Calculated properties

CuAu-ordered CuInS2 in P-4m2, +3% biaxial strain in the (100) plane by LDA (remark: without LO-TO splitting) => highest-frequency Γ mode without LO–TO splitting 300 cm-1 [observed: unstrained CuInS2 (I-42d): highest zone-centre phonon 328 cm⁻¹ (infrared spectroscopy)]
cubic CaCu₄In in F4̄3m by vdW-DF-C09 (remark: without LO-TO splitting) => highest-frequency Γ mode without LO–TO splitting 259 cm-1
trigonal AlGeO₃ in P3̄1m, at 10 GPa by PBEsol (remark: without LO-TO splitting) => highest-frequency Γ mode without LO–TO splitting 840 cm-1
tetragonal Y₃Au₂In in P4/mmm by PBEsol (remark: without LO-TO splitting) => highest-frequency Γ mode without LO–TO splitting 168 cm-1
orthorhombic MgHgZnS₃ in Imm2 by r2SCAN+D3(BJ)-ATM (remark: without LO-TO splitting) => highest-frequency Γ mode without LO–TO splitting 370 cm-1
rhombohedral Ge₆SiC in R3m by PBEsol (remark: without LO-TO splitting) => highest-frequency Γ mode without LO–TO splitting 728 cm-1
tetragonal CoRu₃Ni₄ in P4/mmm by PBEsol (remark: without LO-TO splitting) => highest-frequency Γ mode without LO–TO splitting 260 cm-1
Sc3In2Al2N7 in R-3m, +1% biaxial strain in the (0001) plane by PET-OMat-S (machine-learned potential) (remark: without LO-TO splitting) => highest-frequency Γ mode without LO–TO splitting 638 cm-1
orthorhombic Mg₃MoP₄ in Pmn2₁ by HSE06 (remark: without LO-TO splitting) => highest-frequency Γ mode without LO–TO splitting 436 cm-1
tetragonal Sr₂Mn₂OTe₂F₂ in I4/mmm by CHGNet 0.3.0 (machine-learned potential) (remark: without LO-TO splitting) => highest-frequency Γ mode without LO–TO splitting 302 cm-1
tetragonal HfO₂, (110) in-plane biaxial strain of -1.5% by PBEsol (remark: without LO-TO splitting) => highest-frequency Γ mode without LO–TO splitting 686 cm-1 [observed: unstrained HfO2 (P21/c): highest zone-centre phonon 773 cm⁻¹ (Raman scattering)]
orthorhombic Be₄Te₃Se in Amm2 by r2SCAN (remark: without LO-TO splitting) => highest-frequency Γ mode without LO–TO splitting 521 cm-1